DFT results

## Al$_5$N$_3$PAs (space group R3m, #160)
r²SCAN results
lattice constant a: 3.384 Å
lattice constant c: 43.01 Å
density: 3.304 g/cm³
mean distance to the nearest neighbour: 2.022 Å

## Ge3Se2S (space group Amm2), -1.6% biaxial strain in the (001) plane
r2SCAN+rVV10 results
volume: 22.5 Å³/atom

## KPH (space group P1, #1)
evGW0@r2SCAN results
calculated band gap: 4.00 eV

## A15 V$_3$Pt (space group Pm$\bar{3}$n, #223), +2% equibiaxial strain in (001)
PET-OMat-S (machine-learned potential) results
volume: 14.3 Å³/atom
expt.: unstrained V3Pt (Pm-3n): volume 13.95 Å³/atom (diffraction)

## C$_2$HgN$_2$Se$_2$ (space group P2$_1$/c, #14), under uniaxial strain of -3% in the [010] direction, other dimensions fixed
r2SCAN+D3(BJ) results
hole mass (harmonic mean over directions): 1.112 m_e
energy relative to the unstrained cell: 1.241 meV/atom
uniaxial stress, positive in tension: -0.656 GPa

## Na2IrF6 (space group P-31m)
r2SCAN+rVV10 results
volume: 12.9 Å³/atom

## Pu$_3$Al (space group P4mm, #99)
PBEsol results
density of states within about 0.4 eV of the Fermi level: 2.464 states/eV per atom
largest spin moment on one atom: 3.556 μB

## LaCrCl$_2$F$_4$ (space group I4/mmm, #139), FM
PBE0 results
calculated band gap: 4.88 eV